Compound	Space group	System	lab value	Method	Remark	Result
trigonal Mo2HfSe8	P-3m1	-	-	rVV10	doubtful: the gap is so narrow that the bands may be inverted	directionally averaged hole effective mass (harmonic mean) 0.458 m₀
orthorhombic Ga2BPAs2	Imm2	ε_biax = +3% in the (001) plane	-	LDA	-	strain energy Es 16.04 meV per atom; direction-averaged in-plane stress σip (positive for tension) 4.500 GPa
C2H7N3O2	P-1	at 4 GPa	C2H7N3O2 (P-1) at ambient pressure: volume 7.98 Å³/atom (293 K, diffraction)	PET-OMat-S+D3(BJ) (machine-learned potential)	-	mean atomic volume 6.9 A^3/atom
monoclinic Cd2Cu2Ba2Te5	C2/m	-	-	r2SCAN+D3(BJ)-ATM	-	calculated energy gap 1.09 eV
ilmenite-type ZnSiO3	R-3	-1% biaxial strain in the (10-10) plane	unstrained ZnSiO3 (C2/c): volume 11.05 Å³/atom (diffraction)	rigid-ion Morse (force field)	-	mean atomic volume 8.9 A^3/atom
orthorhombic SnGe4Se5	Immm	-	-	r2SCAN	-	lattice constant a 4.021 Å; cell parameter along the b axis 5.711 Å; unit-cell edge length c 20.22 Å; theoretical density 5.749 g/cm³; average nearest-neighbor distance 2.788 Å
V4CrS4	I4/m	-	-	PET-OMat-S (machine-learned potential)	without LO-TO splitting	ω_max(Γ) 410 cm^-1
MgTaCo2	Fm-3m	-	-	WC	-	net magnetization 0.22 μB/atom